{"formula": "Mg2HgS2Se", "sg": "Cm", "xc": "r2SCAN", "G_VRH [GPa]": 17.82, "isotropic Young's modulus in the Voigt–Reuss–Hill (VRH) scheme [GPa]": 48.31, "Poisson's ratio (Voigt–Reuss–Hill average)": 0.355, "isotropic aggregate VP [km/s]": 4.262, "vt (polycrystal) [km/s]": 2.020}
{"formula": "RuIrCo intermetallic", "sg": "P3m1", "xc": "PET-OMat-S (machine-learned potential)", "G_VRH [GPa]": 160.3, "isotropic Young's modulus in the Voigt–Reuss–Hill (VRH) scheme [GPa]": 396.2, "C11 [GPa]": 505.2, "C12 [GPa]": 143.7, "C13 [GPa]": 110.3, "C33 [GPa]": 509.3}
{"formula": "ZnHgS2 (zinc mercury sulfide)", "sg": "P3m1", "case": "on the lattice of CdHgS2", "xc": "optB88-vdW", "G_VRH [GPa]": 17.13, "isotropic Young's modulus in the Voigt–Reuss–Hill (VRH) scheme [GPa]": 43.59, "C11 [GPa]": 52.07, "C12 [GPa]": 21.57, "C13 [GPa]": 16.68}
{"formula": "zinc-blende aluminium arsenide", "sg": "F-43m", "measured": "shear modulus = 44 GPa, Young's modulus = 116 GPa, C11 = 120.2 GPa, C12 = 57.5 GPa (zincblende), C44 = 57.2 GPa (zinc blende, 300 K)", "xc": "r2SCAN", "G_VRH [GPa]": 45.25, "isotropic Young's modulus in the Voigt–Reuss–Hill (VRH) scheme [GPa]": 113.4, "C11 [GPa]": 117.6, "C12 [GPa]": 55.90, "C44 [GPa]": 58.52}
{"formula": "Cu12Sn3Sb (copper tin antimonide)", "sg": "Pmm2", "xc": "PET-OMat-S (machine-learned potential)", "G_VRH [GPa]": 33.91, "isotropic Young's modulus in the Voigt–Reuss–Hill (VRH) scheme [GPa]": 91.40, "Poisson's ratio (Voigt–Reuss–Hill average)": 0.348, "isotropic aggregate VP [km/s]": 4.057, "vt (polycrystal) [km/s]": 1.961, "Debye characteristic temperature from elastic data [K]": 268.5}
{"formula": "ScYN2 (scandium yttrium nitride)", "sg": "P4/mmm", "xc": "PBE", "G_VRH [GPa]": 132.8, "isotropic Young's modulus in the Voigt–Reuss–Hill (VRH) scheme [GPa]": 317.4, "C11 [GPa]": 352.0, "C12 [GPa]": 77.86, "C13 [GPa]": 89.63, "C33 [GPa]": 345.3}
{"formula": "MgPbSSe", "sg": "R3m", "xc": "SevenNet-0 (machine-learned potential)", "G_VRH [GPa]": 25.46, "isotropic Young's modulus in the Voigt–Reuss–Hill (VRH) scheme [GPa]": 66.77, "C11 [GPa]": 83.73, "C12 [GPa]": 39.93, "C13 [GPa]": 44.91, "C33 [GPa]": 110.6}
{"formula": "Sb2Te3", "sg": "R-3m", "case": "at 4.5 GPa", "measured": "Sb2Te3 (R-3m) at ambient pressure: shear modulus = 18 GPa (polycrystal, 300 K, resonant ultrasound), Young's modulus = 45 GPa (polycrystal, 300 K, resonant ultrasound)", "xc": "LDA", "G_VRH [GPa]": 36.51, "isotropic Young's modulus in the Voigt–Reuss–Hill (VRH) scheme [GPa]": 92.97, "C11 [GPa]": 113.8, "C12 [GPa]": 35.36, "C13 [GPa]": 54.55, "C33 [GPa]": 98.92}
{"formula": "rock-salt nickel monoxide", "measured": "shear modulus = 84 GPa (298 K, fully dense), Young's modulus = 220 GPa (298 K, fully dense), C12 = 125 GPa (298 K, ultrasonic), C44 = 105 GPa, ordered moment = 2 μB (for Ni, bulk), transverse speed of sound = 3.68 km/s (293 K)", "xc": "r2SCAN", "remark": "not the ground state", "G_VRH [GPa]": 99.15, "isotropic Young's modulus in the Voigt–Reuss–Hill (VRH) scheme [GPa]": 257.9, "C12 [GPa]": 130.8, "C44 [GPa]": 83.84, "largest single-site spin moment (m_max) [μB]": 1.694, "vt (polycrystal) [km/s]": 3.833}
{"formula": "rock-salt LaAs", "sg": "Fm-3m", "xc": "PBEsol", "G_VRH [GPa]": 42.31, "isotropic Young's modulus in the Voigt–Reuss–Hill (VRH) scheme [GPa]": 106.0, "C11 [GPa]": 169.8, "C12 [GPa]": 22.32, "C44 [GPa]": 28.66, "Poisson's ratio (Voigt–Reuss–Hill average)": 0.253}
{"formula": "hexagonal diamond Si", "sg": "P63/mmc", "measured": "Si (Fd-3m): shear modulus = 67 GPa (polycrystal, 298 K), Young's modulus = 165 GPa", "xc": "Stillinger-Weber (force field)", "G_VRH [GPa]": 47.96, "isotropic Young's modulus in the Voigt–Reuss–Hill (VRH) scheme [GPa]": 124.3, "C11 [GPa]": 168.6, "C12 [GPa]": 71.89, "C13 [GPa]": 63.82, "C33 [GPa]": 176.7}
{"formula": "CoCu2 intermetallic", "sg": "I4/mmm", "xc": "MACE-MPA-0 (machine-learned potential)", "G_VRH [GPa]": 59.03, "isotropic Young's modulus in the Voigt–Reuss–Hill (VRH) scheme [GPa]": 156.2, "C11 [GPa]": 259.9, "C12 [GPa]": 73.87, "C13 [GPa]": 118.5, "C33 [GPa]": 187.5}